First-principles data

Formula	Space group	System	Functional	Remark	Result	observed
SbTe₂Se₃	Pm	-	HSE06 hybrid DFT	doubtful: it relaxed to a cell whose proportions differ from the given one's by over 8%	theoretical band gap 0.0 eV	-
BiTeF	P6₃mc	(0001) in-plane biaxial strain of -2%	r2SCAN meta-GGA	-	static dielectric constant 31	-
Na2CdCl2Br2	I4/mmm	-	DFT (PBEsol)	-	lowest optical phonon at the zone centre (negative if imaginary) -78.09 cm⁻¹; mean electronic relative permittivity 3.189; long-wavelength refractive index (mean over directions) 1.786; birefringence (extraordinary less ordinary index) 0.011	-
MoPt	P4/mmm	-	vdW-DF2	without LO-TO splitting	highest zone-center phonon 161 cm⁻¹	-
Be₂SiCN₄	I2₁2₁2₁	-	mBJ	-	electron effective mass 0.84 electron masses	-
Si₃Ge₂Sn	P3m1	uniaxially strained by -2.4% along [0001]	HSE06 hybrid DFT	-	lattice constant a 4.038 Å; lattice constant c 9.681 Å; density 4.231 g/cm³; mean distance to the nearest neighbour 2.405 Å; shortest distance from Si to its first shell of neighbours 2.352 Å; longest distance from Si to its first shell of neighbours 2.556 Å	-
Li3BiSe3S	Cm	-	HSE06 hybrid DFT	without LO-TO splitting	highest zone-center phonon 380 cm⁻¹	-
YAuO2	R-3m	-	DD-RSH-CAM	-	onset of strong absorption (10 per μm) 4.473 eV; reflectance at 589 nm 13.91 %; refractive index at 589 nm 2.190; extinction coefficient at 589 nm 0.000; refractive index at 193 nm 1.573; extinction coefficient at 193 nm 0.921	-
Mg₂RuAl	P6₃/mmc	-	MACE-MPA-0 (machine-learned potential)	-	shear modulus (Hill average) 47.84 GPa; Young's modulus (Hill average) 120.8 GPa; elastic constant C11 169.5 GPa; elastic constant C12 78.94 GPa; elastic constant C13 40.70 GPa; elastic constant C33 124.2 GPa	-
Cd3ZnS3Te	Pm	-	r2SCAN meta-GGA	-	lattice constant a 6.831 Å; lattice constant b 4.216 Å; lattice constant c 7.246 Å; density 4.984 g/cm³; mean distance to the nearest neighbour 2.479 Å; β of the conventional cell 90.63 °	-
fct FePt	-	-	AM05	-	volume 13 Å³ per atom	volume 13.80 Å³/atom (diffraction)
AgSeO₃	P2₁/m	(001) in-plane biaxial strain of +3%	r2SCAN meta-GGA	-	energy relative to the unstrained cell 8.659 meV/atom; mean in-plane stress, positive in tension 3.508 GPa	-
CsPOBrCl₃	P1	-	r2SCAN meta-GGA	-	formation energy -1.3 eV per atom	-
CuInTe₂	I4̄2d	uniaxially strained by -1% along [100]	r2SCAN meta-GGA	-	lowest optical phonon at the zone centre (negative if imaginary) 51.06 cm⁻¹	-
CaPt3B	P-6m2	-	HSE06 hybrid DFT	-	theoretical band gap 0.0 eV	-
Rb3OBr	Pm-3m	-	r2SCAN meta-GGA	-	volume 33 Å³ per atom	-
HfAg₅	P4/mmm	+2% biaxial strain in (001), no Poisson relaxation	optB88-vdW	-	density of states within about 0.2 eV of the Fermi level 0.589 states/eV per atom; energy relative to the unstrained cell 9.037 meV/atom; mean in-plane stress, positive in tension 3.503 GPa	-
LaIn₃	I4/mmm	-	DFT (PBEsol)	-	density of states within about 0.2 eV of the Fermi level 0.737 states/eV per atom; mean Fermi velocity 5.447 10⁵ m/s; Drude plasma energy (mean over directions) 5.333 eV; Drude plasma energy (in the basal plane) 5.205 eV; Drude plasma energy (along c) 5.580 eV; resistivity times mean free path, ρλ (mean over directions) 11.53 10⁻¹⁶ Ω m²	-
ordered Cs₀.₅K₀.₅TaO₃	Fm3̄m	-	r2SCAN meta-GGA	doubtful: the cell and its end members may not have kept one structure	energy of mixing from KTaO3 and CsTaO3 in the Pm-3m structure 16.32 meV/atom	-
YbOCl	R-3m	at 2 GPa	DFT-LDA	-	volume 17 Å³ per atom	-
Sb2Al2PAs3	R3m	-	DFT-LDA	-	lowest optical phonon at the zone centre (negative if imaginary) -36.66 cm⁻¹	-
Ag2FeVS4	Amm2	-	r2SCAN meta-GGA	not the ground state	formation energy -0.5 eV per atom	-
Al₂B₄AsP₅	Cm	-	HSE06 hybrid DFT	-	energy of mixing from AlB2As3 and AlB2P3 in the P3m1 structure -0.678 meV/atom	-
ordered AuGaSe₁.₅Te₀.₅	C2	-	DFT (PBEsol)	doubtful: the gap is so narrow that the bands may be crossed or inverted	theoretical band gap 0.1 eV	-